Simulation summary

LDA run on GeSb2SeTe3 (R3m, #160), -0.5% biaxial strain parallel to (0001) finished: theoretical lowest direct band-gap energy E_dir = 0.188 eV
PBEsol run on Nb3Si (Pm-3m) finished: calculated density = 7.815 g cm⁻³, mean NN distance = 2.846 angstrom, lattice constant a = 4.025 angstrom, average nearest-neighbor distance at the 12-coordinate Nb site = 2.846 angstrom; vs expt.: a = 4.211 Å (cubic, Cu3Au type); Nb3Si (Ni3P type): density 7.3 g/cm³
PBEsol run on SnSiO4 (P21, #4), shear strain of +5.4% between the [100] and [010] directions finished: energy relative to the unstrained structure = 2.552 meV/atom, shear component of the stress tensor = 1.021 GPa
MACE-MPA-0 (machine-learned potential) run on Co2Pt5NiSi8 (Cm) finished: formation energy per atom = -0.6 eV atom⁻¹
r²SCAN run on Ti2Pt2GeSi (P-4m2), +1.5% biaxial strain in the (001) plane (remark: without LO-TO splitting) finished: highest Γ-point phonon frequency = 347 cm-1
TPSS run on AgLi3 (Fm-3m, #225) finished: density of electronic states g(E) within roughly 0.2 eV on either side of the Fermi level = 0.361 states/eV per atom, average Fermi velocity = 7.757 10⁵ m/s
PBE run on lanthanum(III) oxide (P6/mmm, #191), -1% biaxial strain parallel to (0001) finished: energy relative to the unstrained structure = 2.478 meV/atom, mean in-plane stress (negative in compression) = -1.728 GPa
PBE run on Pd2BaP2 (P4/mmm, #123) finished: V/N = 21 A^3/atom
PBEsol run on AlInSc3N5 (R3m, #160), +3% equibiaxial strain in (0001), other strain components zero finished: effective mass of electrons = 0.40 m_e
MACE-MPA-0+D3(BJ) (machine-learned potential) run on beta-cristobalite SiO2 (I-42d) finished: formation energy per atom = -3.0 eV atom⁻¹; vs expt.: SiO2 (low quartz (α-quartz), P3121): formation enthalpy -910.9 kJ/mol (298 K)
HSE06 run on FeTh2S5 (C2/c, #15), without spin polarization finished: theoretical lowest direct band-gap energy E_dir = 1.768 eV
PBEsol run on Al2PAs (P3m1, #156), shear strain of +3.6% between the [1-100] and [0001] directions (remark: without LO-TO splitting) finished: highest Γ-point phonon frequency = 413 cm-1
PBE run on MoWPb2O8 (I-4, #82), +3% biaxial strain parallel to (100) (remark: doubtful) finished: effective mass of electrons = 1.21 m_e
PW91 run on Al2GaInSe6 (R3, #146) (remark: doubtful: the gap is so narrow that the bands may be inverted) finished: effective mass of electrons = 0.05 m_e
HSEsol run on LiNa4Br5 (I4/mmm, #139) finished: theoretical electronic band gap = 5.1 eV
PBEsol run on rhombohedral elemental antimony (R-3m, #166), +0.75% biaxial strain parallel to (11-20) (remark: doubtful: the k-mesh, or the interpolation on it, may be too coarse) finished: density of electronic states g(E) within roughly 0.2 eV on either side of the Fermi level = 0.071 states/eV per atom
PBE run on Al8EuSr (Cmmm, #65), -1.5% biaxial strain parallel to (001) finished: V/N = 21 A^3/atom
PBE run on CuCoErB2 (I-4m2, #119) finished: density of electronic states g(E) within roughly 0.2 eV on either side of the Fermi level = 3.235 states/eV per atom, spin polarisation near the Fermi level = -78.42 %, highest spin moment of any atom = 2.607 μB
PBE run on Ta2LiNaO6 (R3, #146) finished: directionally averaged hole effective mass (harmonic mean) = 2.610 m_e
PET-OMAD-S+D3(BJ) (machine-learned potential) run on AlSc5N6 (P-6m2, #187) finished: incompressibility = 176 GPa
LDA run on Al2Y5LaO12 (Cm, #8) (remark: doubtful) finished: directionally averaged hole effective mass (harmonic mean) = 1.890 m_e
PBE run on In8SeSTe6 (Cmm2, #35), P = 1 GPa finished: V/N = 31 A^3/atom
PBE run on Au3RbS2 (C2/m, #12), uniaxially strained by -1.5% along [010] finished: energy relative to the unstrained structure = 3.195 meV/atom, uniaxial stress (tension positive) = -2.249 GPa
GW (G0W0 from PBE) run on S (P3221) finished: theoretical lowest direct band-gap energy E_dir = 3.458 eV
r²SCAN run on In6PAs5 (Pm, #6), shear strain of +3% between the [001] and [100] directions finished: energy relative to the unstrained structure = 1.983 meV/atom, shear component of the stress tensor = 0.757 GPa
HSE06 run on zinc-blende cadmium(II) sulfide (F-43m, #216) finished: theoretical electronic band gap = 1.8 eV; vs expt.: band gap 2.4 eV (zincblende, 300 K, direct)
PBEsol run on lutetium(III) fluoride (P-3m1, #164), P = 12 GPa finished: softest optical mode frequency at q = 0 (negative if unstable) = 145.2 cm-1, mean high-frequency relative permittivity = 2.484, zero-frequency electronic refractive index (directional average) = 1.576, refractive index difference ne − no = 0.013; vs expt.: LuF3 (Pnma) at ambient pressure: electronic permittivity 2.529 (along a, 295 K, polarized infrared reflectance), refractive index 1.525 (at 589 nm)
PBE run on GaLa3Br3 (Pm-3m, #221) finished: formation energy per atom = -1.5 eV atom⁻¹
PBE run on rock-salt TiN (Fm-3m), +2% uniaxial strain along [001] finished: DOS at the Fermi level = 0.419 states/eV per atom, average Fermi velocity = 7.156 10⁵ m/s
WC run on Y2LuLaO6 (Pm, #6), uniaxially strained by -3% along [010] finished: effective mass of electrons = 0.92 m_e
AM05 run on AlCdTi4C2 (P-6m2, #187), +1.6% equibiaxial strain in (10-10), other strain components zero finished: density of electronic states g(E) within roughly 0.2 eV on either side of the Fermi level = 0.520 states/eV per atom
r²SCAN run on Cd2Cu3Co3N2 (P-4m2, #115), +0.8% biaxial strain parallel to (001) finished: density of electronic states g(E) within roughly 0.2 eV on either side of the Fermi level = 0.375 states/eV per atom, spin polarisation near the Fermi level = -50.18 %, highest spin moment of any atom = 1.225 μB